Formula, Space group, System, experiment, Functional, Remark, Result
InGa3AlN5, Cm, -, -, DFT (LDA), -, calculated widest gap in the density of states around EF 1.236 eV; calculated HOMO-LUMO gap 1.236 eV
Mg2SSe, R3m, "neutral magnesium monovacancy (next to 1 S and 3 Se), simulation box of 32 atoms", -, DFT-PBE, -, total magnetization of the cell 1.999 Bohr magnetons; maximum site-projected spin moment 0.363 Bohr magnetons
GdAgS2, R3m, "(11-20) facet, 6.6-Å-thick slab", -, DFT-PBE, -, avg. NN distance rNN 2.513 Å; film thickness (nucleus to nucleus) 4.791 Å; minimum interatomic distance 2.443 Å
tetragonal CsO2, I4/mmm, "(100) facet, 6.7-Å-thick slab", -, optB86b-vdW, doubtful: it includes the strain energy of another functional's geometry, surface energy per unit area 0.33 J m-2
body-centered cubic Nb, -, "(111) facet, 13.2-Å-thick slab", "Nb (Im-3m): mean surface energy = 2.1 J/m² (high temperature, near melting point)", EAM (force field), -, surface energy per unit area 2.47 J m-2
zinc-blende GaN, F-43m, -, "band gap = 3.3 eV (zincblende, 0 K, direct)", DFT-PBE, -, calculated band-gap energy 1.58 eV
W4Mo, Fmmm, "(010) facet, 4.5-Å-thick slab", -, DFT-r2SCAN, doubtful: it includes the strain energy of another functional's geometry, surface energy per unit area 3.27 J m-2
LaFe4Sb12, Im-3, "silicon substituting for antimony, Si doping level: 8.33%", -, DFT-PBEsol, doubtful, electronic density of states near the Fermi level (within about 0.4 eV) 0.526 states/eV per atom; degree of spin polarisation around EF -52.21 %
ScAlN2, P4/mmm, "(110) surface, 8.7 Å film", -, DFT-r2SCAN, -, electron affinity (EA) 1.94 eV
Cd5S4Se, R3m, "(11-20) facet, 6.2-Å-thick slab", -, DFT-r2SCAN, -, electron affinity (EA) 3.96 eV
cubic GaP, -, "(110) facet, 11.7-Å-thick slab", "surface energy = 1.5 J/m² (single crystal, (110) face, indentation bend fracture)", revPBE, doubtful: it includes the strain energy of another functional's geometry, surface energy per unit area 0.65 J m-2
MnNi3, -, "(111) surface slab, approximately 8 Å thick", -, WC, -, work function 4.80 eV
Pt3Cu, Pmmm, "(110) facet, 4.5-Å-thick slab", -, WC, -, work function 5.73 eV
alpha-PtO2, P-3m1, -, -, HSE06@PBE, -, calculated Eg^dir 3.438 eV
WIrO4, P2_1/c, "(001) facet, 7.8-Å-thick slab", -, DFT-PBE, -, electronic density of states near the Fermi level (within about 0.2 eV) 0.434 states/eV per atom
HfSTe, -, "V substituting for Hf in a sheet, under +2% of biaxial strain in its plane, 14.3% V", -, HSEsol, "doubtful: the k-mesh, or the interpolation on it, may be too coarse", ionization potential 5.40 eV
RbAsF6, R-3, "(11-20) facet, 3.8-Å-thick slab", -, DFT (LDA), -, ionization potential 9.04 eV
Zn6Te2SSe3, C2, -, -, DFT-PBEsol, -, average distance d_avg from S to the 4 nearest atoms 2.346 Å; average distance d_avg from Te to the 4 nearest atoms 2.592 Å
V2MnFe, P4/mmm, "(110) facet, 4.0-Å-thick slab", -, DFT (LDA), doubtful, electronic density of states near the Fermi level (within about 0.2 eV) 1.149 states/eV per atom
delta-AuSn, P63/mmc, "(11-20) surface, 4.3 Å film", -, DFT (LDA), -, electronic density of states near the Fermi level (within about 0.4 eV) 0.430 states/eV per atom
TiVFe2, P4/mmm, -, -, DFT-PBE, -, magnetization M 0.20 μB per atom
Pt2GeSi, Pmn2_1, -, -, DFT-PBEsol, -, electronic density of states near the Fermi level (within about 0.4 eV) 0.253 states/eV per atom
HfTi, C2/m, -, -, DFT-PBE, -, average distance d_avg from Hf to the 12 nearest atoms 3.052 Å; average distance d_avg from Ti to the 12 nearest atoms 3.040 Å
Zr2CN, R-3m, "(11-20) facet, 4.9-Å-thick slab", -, DFT-PBEsol, -, electronic density of states near the Fermi level (within about 0.2 eV) 0.411 states/eV per atom
Sc2Se3, Pnma, "(010) facet, 7.6-Å-thick slab", -, DFT-HSE06, -, electron affinity (EA) 4.20 eV
GaInAsSb, R3m, "(11-20) facet, 6.5-Å-thick slab", -, DFT-PBEsol, -, electron affinity (EA) 4.61 eV
Sb2Te3, R-3m, "2D sheet, 3L", -, DFT-r2SCAN, -, ionization potential 4.57 eV
ZrTiSeS2O3, -, 2D sheet, -, HSEsol, -, electron affinity (EA) 4.16 eV
Ge5SSe2Te2, Cm, "(010) facet, 6.0-Å-thick slab", -, DFT (LDA), doubtful: it includes the strain energy of another functional's geometry, surface energy per unit area 0.60 J m-2
GeO2, C2/m, "(001) facet, 6.4-Å-thick slab", -, r²SCAN+D3(BJ), -, ionization potential 7.93 eV
beta-TeO3, -, -, "a = 4.908, c = 13.061 Å (diffraction)", DFT-PBE, -, lattice parameter along the a axis 5.049 Å; c 13.23 Å
AuGaTe2, R3m, "(11-20) surface, 6.8 Å film", -, DFT-PBE, -, surface energy per unit area 0.15 J m-2